DFT results

According to r2SCAN+D3, In3Ru in P4_2/mnm has a longitudinal speed of sound of 4.55 km/s, a transverse speed of sound of 2.58 km/s and a Debye temperature of 302 K. Experimentally, it has a Debye temperature of 258 K (single crystal, calorimetric, specific heat). According to optB86b-vdW, CoZr2 in I4/mcm has a formation energy of -0.3 eV per atom. Measurements on it find a formation enthalpy of -79.3 kJ/mol (by direct synthesis calorimetry). According to vdW-DF3-opt2, gamma-Ni31Si12 has a magnetic moment of 0.0 μB per atom. At the LAK level, brucite MgO2H2 in P-3m1 (remark: without LO-TO splitting) shows a highest zone-center phonon of 3850 cm⁻¹. Experimentally, it has a highest zone-centre phonon of 3698 cm⁻¹ (brucite, powder, FTIR). According to HSEsol, antifluorite K2O has a volume of 21 Å³ per atom. In experiments on K2O (Fm-3m), the volume is 22.22 Å³/atom (diffraction). At the r²SCAN level, L10 HgPt shows a cohesive energy of 3.08 eV per atom. According to LDA, α-WC has an isotropic shear modulus of 304 GPa, an isotropic Young's modulus of 735 GPa, an isotropic Poisson's ratio of 0.211, an elastic constant C11 of 758 GPa, an elastic constant C12 of 257 GPa and an elastic constant C13 of 197 GPa. When WC (P-6m2) is measured, the shear modulus is 270 GPa (ceramic, typical value), the Young's modulus is 720 GPa (298 K), the Poisson's ratio is 0.23 (α-WC), the C11 is 720 GPa (single crystal, ultrasonic pulse-echo), the C12 is 254 GPa (single crystal, ultrasonic pulse-echo) and the C13 is 267 GPa (single crystal). At the r2SCAN+U level, WMnO4 in P2/c shows a bulk modulus of 139 GPa. In experiments on it, the bulk modulus is 131 GPa (single crystal, high-pressure single-crystal diffraction of Macavei and Schulz). According to BLYP, perovskite TiYO3 has a spin moment of Ti of 0.66 μB. In experiments on it, the ordered moment is 0.77 μB (powder, for Ti, low temperature, neutron diffraction). At the r2SCAN0 level, Mn2SiO4 in Pnma shows a calculated band gap of 5.0 eV. At the r2SCAN0 level, alpha-FeP4 shows a lattice constant a of 4.617 Å, a lattice constant b of 13.583 Å, a lattice constant c of 6.976 Å and a cell angle β of 101.57 degrees. According to B3LYP, Ga2BaGe2O8 in P2_1/c has a static dielectric constant of 7. Experimentally, Ga2BaGe2O8 (P21/c) has a static permittivity of 7 (P21/a, ceramic, at ~13 GHz, 98% dense). According to B3LYP, Sc2CdS4 in Fd-3m has a lattice constant a of 10.899 Å. When it is measured, a = 10.733 Å (spinel). At the B3LYP level, HfPtSn in F-43m shows a lattice constant a of 6.414 Å. When HfPtSn (F-43m) is measured, a = 6.31 Å (diffraction). According to PBEsol, In2Te3 in Imm2 has a calculated band gap of 0.1 eV. In experiments on In2Te3 (F-43m), the band gap is 1.0 eV (298 K). At the HSEsol level, perovskite TiEuO3 in Pm-3m shows a volume of 12 Å³ per atom. When it is measured, the volume is 11.91 Å³/atom (diffraction). At the RPBE level, cubic BAs shows a highest phonon at Γ with LO-TO splitting of 672 cm⁻¹ and a LO phonon at Γ of 672 cm⁻¹. Experiment gives it a zone-centre LO phonon of 714 cm⁻¹ (zinc blende, Raman scattering). At the SCAN level, perite BiPbO2Cl shows a volume of 20 Å³ per atom. Measurements on it find a volume of 19.49 Å³/atom (diffraction). According to vdW-DF3-opt2, CrPdO2 in R-3m has a spin moment of Cr of 2.17 μB. Experimentally, CrPdO2 (R-3m) has an ordered moment of 2.2 μB (for Cr, at 2 K, by neutron diffraction, on a single crystal). At the LAK level, V2GeC MAX phase shows a lattice constant a of 3.023 Å and a lattice constant c of 12.140 Å. In experiments on it, a = 3.001, c = 12.25 Å (Cr2AlC type). At the PBEsol level, antifluorite Na2O shows a formation energy of -1.2 eV per atom. In experiments on it, the formation enthalpy is -99 kcal/mol, or -1.43 eV/atom (298 K). According to BLYP, powellite (MoCaO4) (remark: without LO-TO splitting) has a highest zone-center phonon of 847 cm⁻¹. In experiments on it, the highest zone-centre phonon is 877 cm⁻¹ (Raman spectroscopy). At the PBE level, chalcopyrite SnCdAs2 in I-42d shows an elastic constant C33 of 65.9 GPa, an elastic constant C44 of 31.0 GPa and an elastic constant C66 of 30.3 GPa. At the LDA level, WCoBa2O6 in Fm-3m shows a spin moment of Co of 2.46 μB. As measured, it has an ordered moment of 2 μB (for Co, at 2 K, by neutron diffraction, on a powder). According to LAK, tetragonal LaC2 has a lattice constant a of 4.007 Å and a lattice constant c of 6.625 Å. Experiment gives it a = 3.93, c = 6.56 Å (C11). According to RPBE, spinel Ti2LiO4 in Fd-3m has a spin moment of Ti of 0.00 μB. According to RPA, scheelite-type WSrO4 (on the r2SCAN structure) has a cohesive energy of 6.11 eV per atom. At the r²SCAN level, rock-salt NaBr in Fm-3m shows a cohesive energy of 3.02 eV per atom. Experiment gives it a cohesive energy of 581 kJ/mol (heats of formation). At the MS2 level, Th2Cu3K3S7 in Cmcm shows a formation energy of -1.4 eV per atom. At the CAM-B3LYP level, yellow-phase SnCsI3 (on the r2SCAN+rVV10 structure) shows a calculated band gap of 5.2 eV. At the diffusion Monte Carlo level, orthorhombic PbCl2 (on the r2SCAN+rVV10 structure) shows a cohesive energy of 3.37 eV per atom. Measurements on it find a cohesive energy of 2.74 eV per atom (heats of formation). According to r²SCAN, chalcopyrite FeAgSe2 has a lattice constant a of 5.924 Å and a lattice constant c of 10.952 Å.